DFT results

Ba2BiInS5 (Cmc21); r2SCAN+rVV10; calculated bandgap: 1.80 eV; vs measured: band gap = 1.55 eV (UV-vis-NIR optical absorption)
ilmenite-type MgSnO₃ (R3̄), Mg-site Li (LiMg); r2SCAN, against HSE06's band edges; deepest defect level measured from the nearest band edge: 1.41 eV; acceptor CTL w.r.t. VBM: 1.41 eV
OsAl (Pm3̄m); derived from VASP (r2SCAN), and from the RPA on the lowest face (on RPBE's orbitals, with r2SCAN's relaxation); Gb/γs with b the interatomic spacing and γs from the RPA: 11.29
T′-La₂PdO₄ (I4/mmm), non-spin-polarized; r²SCAN; D_calc: 7.16 g/cm^3; atomization energy per atom: 6.15 eV/atom; D(EF): 0.388 per eV per atom; vs measured: La2PdO4 (I4/mmm): density = 7.177 g/cm³ (powder, X-ray)
La₂PTe (R3̄m); r²SCAN; formation energy from the elements: -1.91 eV/atom
(213̄1)-oriented Ti₂Si surface (P6̄2m); r²SCAN; surface formation energy: 2.37 J/m²
Ag₂HgSiTeS₃ (Cm); DD-RSH-CAM with spin-orbit coupling; calculated bandgap: 1.32 eV
YO (Fm3̄m); r²SCAN; D_calc: 6.32 g/cm^3; energy relative to the most stable decomposition products: 233 meV/atom; atomization energy per atom: 6.47 eV/atom; D(EF): 0.39 per eV per atom
K2SnP2 (Ibam), gap: HSE06, wavelength: 589, thickness: 500; r2SCAN+rVV10 with independent particles and HSE06's gap, at 589 nm; n at 589 nm (for ħω < direct Eg): 2.66; birefringence Δn at 589 nm for a photon energy below the direct gap: 0.369
(100)-oriented Hf₃Ge₂ surface (P4/mbm); PBEsol; surface formation energy: 2.11 J/m²
GaSiO₃ (P3̄1m); r2SCAN+rVV10, with faces that a learned potential relaxed and DFT didn't; E_form of a 5 nm particle from MLFF-relaxed slabs not re-relaxed in DFT: -2.384 eV/atom
(100)-oriented CsCl-type GdZn surface; r²SCAN; surface formation energy: 1.30 J/m²
HfZr₃C₂ (R3̄m), rich: C; r²SCAN; γ (most stable face and termination, C-rich limit): 1.83 J/m²; WF of the most easily formed facet in its most stable termination at the carbon-rich chemical potential limit: 3.57 eV
Cr15Ta16PoO88 (R3m); HSE06; calculated bandgap: 2.68 eV
LaAg (Pnma); r²SCAN; volume: 28.7 Å^3/atom; vs measured: LaAg (Pm-3m): volume = 26.58 Å³/atom (diffraction)
RbNaS₂O₇ (P1̄); r²SCAN; optical dielectric constant calculated with r2SCAN: 2.24